With PET-OMat-S (machine-learned potential), we obtain for orthorhombic O4TiV (space group Pmc2_1) a G_Hill of 25.64 GPa, a Young's modulus (Voigt–Reuss–Hill average) of 67.94 GPa, a Voigt-Reuss-Hill Poisson ratio ν_VRH of 0.325, a speed of sound (longitudinal, polycrystalline) of 6.069 km/s, a polycrystalline transverse sound velocity of 3.092 km/s and a θ_D^el of 402.8 K. With revPBE, we obtain for the (100) surface of IrCo4 (space group C2/m) (3.6 Å film) a net magnetization of 1.53 Bohr magnetons per atom. Calculations on the (11-20) surface of In2CuIrSn2 (space group R-3m) (4.5 Å film) with DFT-LDA yield a surface energy γ of 0.97 J/m2. With GGA-PBEsol, we obtain for lonsdaleite-type tin a mean density of states in a window of roughly ±0.4 eV centred on E_F of 0.124 states/eV per atom. With HSE, we obtain for orthorhombic GeO8SiTi2 (space group Immm) (remark: doubtful: it includes the strain energy of another functional's geometry) a ΔE_mix vs. Cmmm TiGeO4 and Cmmm TiSiO4 of 2.878 meV atom⁻¹. With GGA-PBE, we obtain for orthorhombic Ba6O3Pb4SSr6 (space group Fmm2) a ρ of 5.578 g/cm3, an average nearest-neighbour interatomic distance of 2.886 angstrom, a lattice constant a of 10.97 angstrom, a b of 11.15 angstrom, a lattice parameter c of 21.98 angstrom and an O–neighbour distance averaged over the 6 closest atoms of 2.705 angstrom. Calculations on orthorhombic AlCoCuTi (space group Pmm2) with EAM (force field) (remark: doubtful: it relaxed to a cell whose proportions differ from the given one's by over 8%) yield a lowest ω_opt(Γ) (< 0 if imaginary) of 101.0 1/cm. Calculations on Sn_Si^{0} (next to 3 Si and 1 Sn) in monoclinic Si2Sn (space group C2/m) (36-atom cell, Sn-rich) with r²SCAN yield a formation energy of 0.33 eV. Calculations on Si substituting for P (next to 3 Ga and 1 In) in CuPt-ordered InGaP2 (space group R3m) (1 in 14) with GGA-PBE yield a lattice constant a of 4.047 angstrom, a lattice parameter c of 20.06 angstrom, an average bond length at the dopant site (4 nearest neighbors) of 2.475 angstrom and a per-atom volume change ΔV/V_0 of 0.388 %. With r²SCAN, we obtain for In_Si in tetragonal Au2LaSi2 (space group I4/mmm) (under -1% of biaxial strain in the (001) plane, 1 in 10) (remark: doubtful: it includes the strain energy of another functional's geometry) a ΔE_sub of 0.50 eV. With PET-OMat-S (machine-learned potential), we obtain for hexagonal Cs6Se4Zn (space group P6_3mc) an enthalpy of formation of -1.06 eV atom⁻¹. Calculations on the (11-20) surface of hcp Ag (space group P63/mmc) (7.2 Å film) with BLYP yield a mean density of states in a window of roughly ±0.2 eV centred on E_F of 0.279 states/eV per atom. With rVV10, we obtain for v_Se^{0} (site 2 of 3) in trigonal MoSe3TaTe (space group P3m1) (24-atom cell) a mean outward displacement of first-shell atoms from the defect site of -0.035 angstrom and a max. displacement of host atoms of 0.040 angstrom. With r²SCAN, we obtain for a (11-20)-oriented trigonal Al2AsInSb2 surface (space group P3m1) (6.6 Å film) a valence band maximum below the vacuum level of 5.17 eV. With HSE, we obtain for WSSe (space group Pm) a calculated band gap of 1.28 eV. In experiments on WSSe (P3m1), the optical gap is 1.9 eV (film, 1 layer, 0 K, photoluminescence). With GGA-PBE, we obtain for N_i^{0} in orthorhombic Hf2N2S (space group Immm) (25-atom cell) a net spin magnetic moment per cell of 1 μB and a largest local magnetic moment (spin contribution) of 0.398 μB. With MACE-MPA-0 (machine-learned potential), we obtain for Al_Ge (next to 3 S and 3 Se) in trigonal Ge3SSeTe (space group P3m1) (1 in 12) (remark: doubtful: it relaxed to a cell whose proportions differ from the given one's by over 8%) a ΔE_sub of -1.06 eV. With GGA-PBE, we obtain for a film, in (100) orientation, of Cu2Sb (dicopper antimonide) (about 8 Å thick, with Mn for the outermost Cu) a net magnetization of 1.29 Bohr magnetons per atom. With WC, we obtain for v_Se^{0} in trigonal Ge2SeSnTe2 (space group P3m1) (24-atom cell, from the pure elements) (remark: doubtful: it includes the strain energy of another functional's geometry) a formation energy of 2.29 eV. With GGA-PBE, we obtain for monoclinic GaN12Sc9Y2 (space group C2/m) (remark: doubtful: the gap is so narrow that the bands may be inverted) a m_e* of 0.22 m_e. With MACE-MPA-0 (machine-learned potential), we obtain for a (0001)-oriented ilmenite-type calcium tin oxide surface (20.3 Å film) a surface energy γ of 0.88 J/m2. Calculations on a (110)-oriented CsCl-type ruthenium monosilicide surface (10.3 Å film) with GGA-PBEsol yield a mean density of states in a window of roughly ±0.2 eV centred on E_F of 0.345 states/eV per atom. Calculations on a (100)-oriented orthorhombic GeSiTaTi surface (space group Pmn2_1) (5.2 Å film) with GGA-PBE yield a vacuum work function of 4.40 eV. Calculations on As_Sn (site 2 of 2) in monoclinic Ge4Sn (space group Cm) (1 in 6) with GGA-PBE yield a mean density of states in a window of roughly ±0.4 eV centred on E_F of 0.132 states/eV per atom.